Simulation summary

According to HSE06@PBE, tantalum oxide (Ta₂O₅) (Cm, No. 8) (+4.5% shear strain between [010] and [001]) has a calculated lowest direct band-gap energy E_dir of 5.012 eV. Experiment gives unstrained Ta2O5 (Amm2) a band gap of 4.0 eV (powder, diffuse reflectance). At the PBE level, GeO₆PbZn₂ (R3, No. 146) (on the lattice of Zn2SnGeO6) shows a calculated lowest direct band-gap energy E_dir of 0.502 eV. At the HSE06@PBE level, barium aluminum zirconium oxide (BaAl₂ZrO₆) (P2₁/m, No. 11) (at 3 GPa) shows a calculated lowest direct band-gap energy E_dir of 4.430 eV. At the PBE+D3(BJ) level, W3MoS8 (P-6m2) (+0.5% uniaxial strain along [1-100]) shows a calculated lowest direct band-gap energy E_dir of 1.474 eV. As measured, Mo0.25W0.75S2 (alloy, P63/mmc) has a band gap of 2.27 eV (1 layer, 300 K, scanning tunnelling spectroscopy). At the HSE06@PBE level, a two-dimensional structure of aluminum chloride (AlCl₃) (+1% biaxial strain in its plane) shows a calculated lowest direct band-gap energy E_dir of 6.976 eV. According to HSE06@PBE, Si3Ge5 (Pm) (+1% biaxial strain in the (010) plane) has a calculated lowest direct band-gap energy E_dir of 0.948 eV. According to HSE06, AlAsGaSb (Pmm2, No. 25) (remark: doubtful: the step to a band edge, which was taken from another method's bands, may not hold here) has a calculated lowest direct band-gap energy E_dir of 0.911 eV. At the HSE06 level, strontium lead titanium oxide (SrPbTi₂O₆) (P4/mmm, No. 123) (-2% biaxial strain in the (001) plane) shows a calculated lowest direct band-gap energy E_dir of 3.220 eV.